First-principles data

At the r²SCAN level, AuPd4 (Immm) (+1% biaxial strain in the (010) plane) shows a lattice parameter along the a axis of 2.835 angstrom, a b-axis length of 3.851 angstrom, a unit-cell parameter c of 14.17 angstrom, a theoretical density of 13.36 g/cc, a mean nearest-neighbour distance of 2.771 angstrom and a shortest Pd nearest-neighbour distance of 2.759 angstrom.
According to r²SCAN, W2Ti (Fd-3m) has a lattice parameter along the a axis of 7.439 angstrom, a theoretical density of 13.41 g/cc and a mean nearest-neighbour distance of 2.781 angstrom.
According to GGA-PBEsol, PdTa8 (I4/mmm) has a lattice parameter along the a axis of 9.633 angstrom, a unit-cell parameter c of 3.353 angstrom, a theoretical density of 16.58 g/cc and a mean nearest-neighbour distance of 2.814 angstrom.
According to r²SCAN, B7N6P (R3m) has a lattice parameter along the a axis of 2.621 angstrom, a unit-cell parameter c of 46.31 angstrom, a theoretical density of 3.448 g/cc and a mean nearest-neighbour distance of 1.579 angstrom.
According to r²SCAN, YLaO4 (P1) (+4.5% biaxial strain in the (010) plane) has a lattice parameter along the a axis of 5.818 angstrom, a b-axis length of 5.460 angstrom, a unit-cell parameter c of 6.090 angstrom, a theoretical density of 5.399 g/cc, a mean nearest-neighbour distance of 2.013 angstrom and a shortest Y nearest-neighbour distance of 2.185 angstrom.
According to r²SCAN, B3As2Sb (I-4m2) has a lattice parameter along the a axis of 3.495 angstrom, a unit-cell parameter c of 14.88 angstrom, a theoretical density of 5.558 g/cc, a mean nearest-neighbour distance of 2.121 angstrom, a shortest B nearest-neighbour distance of 2.098 angstrom and a longest B–neighbour distance in the first coordination sphere of 2.226 angstrom.
At the r²SCAN level, Ir6TaZr (P4/mmm) shows a lattice parameter along the a axis of 5.555 angstrom, a unit-cell parameter c of 3.923 angstrom, a theoretical density of 19.55 g/cc and a mean nearest-neighbour distance of 2.745 angstrom.
According to GGA-PBEsol, HgAs2 (P-3m1) has a lattice parameter along the a axis of 3.704 angstrom, a unit-cell parameter c of 5.634 angstrom, a theoretical density of 8.692 g/cc and a mean nearest-neighbour distance of 2.703 angstrom.
Experiment gives ZnSe (F-43m) a = 5.65 Å (zinc blende) and a density of 5.26 g/cm³ (theoretical density). At the r²SCAN level, ZnSe shows a lattice parameter along the a axis of 5.665 angstrom, a theoretical density of 5.274 g/cc, a mean nearest-neighbour distance of 2.453 angstrom and a shortest Zn nearest-neighbor distance of 2.453 angstrom.
Measurements on CdTe (wurtzite, P63mc) at ambient pressure find a = 4.57, c = 7.47 Å (298 K) and a density of 5.9 g/cm³ (300 K). According to r²SCAN, wurtzite CdTe (P63mc) (at 8 GPa) has a lattice parameter along the a axis of 4.404 angstrom, a unit-cell parameter c of 7.288 angstrom, a theoretical density of 6.511 g/cc, a mean nearest-neighbour distance of 2.708 angstrom, a shortest Te nearest-neighbour distance of 2.708 angstrom and a longest Te–neighbour distance in the first coordination sphere of 2.710 angstrom.
At the r²SCAN level, Ga2InP3 (P3m1) shows a lattice parameter along the a axis of 3.957 angstrom, a unit-cell parameter c of 9.741 angstrom, a theoretical density of 4.364 g/cc, a mean nearest-neighbour distance of 2.386 angstrom, a shortest Ga nearest-neighbour distance of 2.349 angstrom and a longest Ga–neighbour distance in the first coordination sphere of 2.406 angstrom.
According to r²SCAN, BiCu2LiS4 (I-42m) has a lattice parameter along the a axis of 5.504 angstrom, a unit-cell parameter c of 11.04 angstrom, a theoretical density of 4.680 g/cc and a mean nearest-neighbour distance of 2.337 angstrom.
At the r²SCAN level, Sc3S2 (R-3m) (-1.2% uniaxial strain along [0001]) shows a lattice parameter along the a axis of 3.606 angstrom, a unit-cell parameter c of 25.98 angstrom, a theoretical density of 3.388 g/cc, a mean nearest-neighbour distance of 2.581 angstrom, a shortest S nearest-neighbour distance of 2.580 angstrom and a longest S–neighbour distance in the first coordination sphere of 2.584 angstrom.
According to r²SCAN, Zr6MoTi2N3 (C2/m) has a lattice parameter along the a axis of 5.236 angstrom, a b-axis length of 10.08 angstrom, a unit-cell parameter c of 7.751 angstrom, a theoretical density of 6.408 g/cc, a mean nearest-neighbour distance of 2.127 angstrom and a conventional-cell β of 98.22 °.
At the r²SCAN level, PbCuAsO4 (P-1) shows a lattice parameter along the a axis of 4.866 angstrom, a b-axis length of 5.845 angstrom, a unit-cell parameter c of 7.989 angstrom, a theoretical density of 6.340 g/cc, a mean nearest-neighbour distance of 1.811 angstrom and a shortest As nearest-neighbour distance of 1.682 angstrom.
According to r²SCAN, MoTa4 (R-3m) has a lattice parameter along the a axis of 4.620 angstrom, a unit-cell parameter c of 14.19 angstrom, a theoretical density of 15.57 g/cc, a mean nearest-neighbour distance of 2.776 angstrom, a shortest Ta nearest-neighbour distance of 2.750 angstrom and a longest Ta–neighbour distance in the first coordination sphere of 3.245 angstrom.
According to HSE, In3Cd3P3Se2S (Cm) (at 1.5 GPa) has a lattice parameter along the a axis of 7.234 angstrom, a b-axis length of 12.53 angstrom, a unit-cell parameter c of 7.304 angstrom, a theoretical density of 5.125 g/cc, a mean nearest-neighbour distance of 2.544 angstrom and a shortest Cd nearest-neighbour distance of 2.526 angstrom.
According to r²SCAN, ordered AlP0.5As0.5 (P3m1) (+2.4% biaxial strain in the (0001) plane) has a lattice parameter along the a axis of 4.026 angstrom, a unit-cell parameter c of 6.400 angstrom, a theoretical density of 2.954 g/cc, a mean nearest-neighbour distance of 2.417 angstrom, a shortest P nearest-neighbour distance of 2.383 angstrom and a longest P–neighbour distance in the first coordination sphere of 2.435 angstrom.
In experiments on BiPO4 (P21/m) at ambient pressure, the density is 6.323 g/cm³. According to r²SCAN, BiPO4 (Cmcm) (at 2 GPa) has a lattice parameter along the a axis of 6.955 angstrom, a b-axis length of 6.339 angstrom, a unit-cell parameter c of 7.141 angstrom, a theoretical density of 6.413 g/cc, a mean nearest-neighbour distance of 1.679 angstrom and a shortest O nearest-neighbour distance of 1.532 angstrom.
According to r²SCAN, Ca2SrAs2 (P-3m1) has a lattice parameter along the a axis of 4.811 angstrom, a unit-cell parameter c of 7.635 angstrom, a theoretical density of 3.447 g/cc, a mean nearest-neighbour distance of 2.990 angstrom, a shortest Ca nearest-neighbour distance of 2.902 angstrom and a longest Ca–neighbour distance in the first coordination sphere of 3.074 angstrom.
At the r²SCAN level, AlAuTa (P4/nmm) shows a lattice parameter along the a axis of 3.414 angstrom, a unit-cell parameter c of 8.781 angstrom, a theoretical density of 13.14 g/cc and a mean nearest-neighbour distance of 2.712 angstrom.
At the r²SCAN level, SrFeRhP2 (I-4m2) shows a lattice parameter along the a axis of 3.859 angstrom, a unit-cell parameter c of 11.78 angstrom, a theoretical density of 5.838 g/cc, a mean nearest-neighbour distance of 2.462 angstrom and an avg. distance from Sr to its 22 NNs of 3.537 angstrom.
At the GGA-PBEsol level, SnSi2Ge3 (P3m1) shows a lattice parameter along the a axis of 4.049 angstrom, a unit-cell parameter c of 9.971 angstrom, a theoretical density of 4.607 g/cc, a mean nearest-neighbour distance of 2.448 angstrom, a shortest Si nearest-neighbour distance of 2.407 angstrom and a longest Si–neighbour distance in the first coordination sphere of 2.595 angstrom.
Measurements on SnCa2O4 (Pbam) find a = 5.754, b = 9.702, c = 3.266 Å (diffraction, on the paper's own axes). According to r²SCAN, SnCa2O4 (Pbam) has a lattice parameter along the a axis of 5.745 angstrom, a b-axis length of 9.713 angstrom, a unit-cell parameter c of 3.266 angstrom, a theoretical density of 4.790 g/cc, a mean nearest-neighbour distance of 2.154 angstrom and a shortest Ca nearest-neighbour distance of 2.352 angstrom.